Computed values

At the PBEsol level, CaPd5 (space group P6/mmm) (+1.6% biaxial strain in the (0001) plane) shows a calculated bandgap of 0.00 eV.

At the r2SCAN level, cubic lanthanum iron sulfide (LaFeS3) (space group Pm-3m) shows a calculated bandgap of 0.00 eV.

According to mBJ, monoclinic GaO7ScSi2 (space group C2) has a calculated bandgap of 6.05 eV.

At the HSEsol level, a 2D sheet of CrGeTe3 shows a calculated bandgap of 1.00 eV.

Measurements on unstrained GeS (orthorhombic, Pnma) find a band gap of 1.65 eV (direct). At the SCAN level, alpha-GeS ((100)-plane biaxial strain: +3%, cell clamped out of plane) shows a calculated bandgap of 1.56 eV.

At the PBE level, orthorhombic Ag-Cu-Sn compound Ag2CuSn (space group Pmm2) (uniaxial [010] strain of -1%) shows a calculated bandgap of 0.00 eV.

According to r2SCAN, tetragonal scandium aluminum nitride (ScAlN2) (space group P4/mmm) has a calculated bandgap of 1.13 eV.

According to WC, orthorhombic Bi3In4Sb (space group Pmma) (+2.25% shear deformation between [100] and [001]) has a calculated bandgap of 0.00 eV.

According to rev-vdW-DF2, Mo4SSeTe6 (space group P3m1) (-0.8% biaxial strain in the (0001) plane) has a calculated bandgap of 0.16 eV.

According to LDA, Ca2SnGeF8 (space group P4mm) has a calculated bandgap of 3.64 eV.

As measured, SSe3Sn4 (alloy, Pnma) has a band gap of 0.99 eV (77 K). According to GW (G₀W₀@PBEsol), monoclinic SSe3Sn4 (space group Pm) has a calculated bandgap of 0.87 eV.

According to r2SCAN, rhombohedral Cd2STe (space group R-3m) has a calculated bandgap of 0.00 eV.